Simulation summary

SevenNet-0 (machine-learned potential) gives cubic Mo$_{3}$Ni intermetallic [Pm$\bar{3}$m] a V/N of 15 Å³ per atom.
SevenNet-0 (machine-learned potential) gives potassium hexafluorobismuthate (KBiF6) [P42/mcm] a V/N of 19 Å³ per atom. Experimentally, KBiF6 (P-4c2) has a volume of 17.33 Å³/atom (diffraction).
SCAN gives monoclinic ZnSnO$_{3}$ (zinc tin oxide) [C2/m] a V/N of 13 Å³ per atom.
r²SCAN gives SnSi7Ge3C5 [Cm] a V/N of 15 Å³ per atom.
PBEsol gives ScCdSn [P-62m] a V/N of 22 Å³ per atom.
PBEsol predicts that tetragonal ordered KI$_{0.5}$Cl$_{0.5}$ [P4/mmm] has a V/N of 38 Å³ per atom.
PBE+D3(BJ) predicts that monoclinic ordered MoSe$_{0.5}$S$_{1.5}$ [Cm] has a V/N of 18 Å³ per atom.
PET-OMat-S (machine-learned potential) predicts that monoclinic PtNi$_{6}$ intermetallic [C2/m] has a V/N of 12 Å³ per atom.
PBE predicts that rhombohedral MgAg intermetallic [R$\bar{3}$m] has a V/N of 19 Å³ per atom. In the lab, MgAg (Pm-3m) shows a volume of 17.64 Å³/atom (diffraction).
PBE predicts that GeSiO4 [P21/c] has a V/N of 9 Å³ per atom.
SevenNet-l3i5 (machine-learned potential) predicts that Y4InCu3 [Im-3m] has a V/N of 23 Å³ per atom.
LDA gives WMoO6 [Amm2] a V/N of 12 Å³ per atom.
LDA gives orthorhombic MgCo$_{2}$O$_{4}$ (magnesium cobalt oxide) [Cmcm] a V/N of 8 Å³ per atom.
LAK predicts that InAl5N6 [C2/m] has a V/N of 9 Å³ per atom.
PBE predicts that trigonal ZrTaCN [P3m1] has a V/N of 12 Å³ per atom.
PET-MAD-S 1.6 (machine-learned potential) predicts that rhombohedral SnPb$_{3}$C$_{2}$Ge$_{2}$ [R3m] has a V/N of 23 Å³ per atom.
r2SCAN+D3(BJ) gives CdCl2 [R-3m] a V/N of 25 Å³ per atom. Experimentally, CdCl2 (R-3m) has a volume of 24.94 Å³/atom (diffraction).
SCC-DFTB (tight binding) predicts that beta-tin Si [I4$_{1}$/amd] has a V/N of 17 Å³ per atom. In experiments on Si (Fd-3m), the volume is 20.02 Å³/atom (300 K, diffraction).
PBEsol predicts that HfO2 [P42/nmc] has a V/N of 11 Å³ per atom. Experimentally, HfO2 (P21/c) has a volume of 11.53 Å³/atom (diffraction).
rev-vdW-DF2 predicts that Si3H [P-3m1] has a V/N of 18 Å³ per atom.
PBEsol gives cubic KIn$_{3}$ intermetallic [Fm$\bar{3}$m] a V/N of 27 Å³ per atom.
PET-OMat-S (machine-learned potential) gives monoclinic Pd$_{3}$PtGeSi$_{3}$ [Pm] a V/N of 16 Å³ per atom.
PET-OMat-S (machine-learned potential) predicts that trigonal K$_{2}$PtSi$_{2}$ (potassium platinum silicide) [P$\bar{3}$m1] has a V/N of 38 Å³ per atom.
rev-vdW-DF2 gives monoclinic Sb$_{3}$GaSe$_{3}$STe$_{2}$ [Cm] a V/N of 27 Å³ per atom.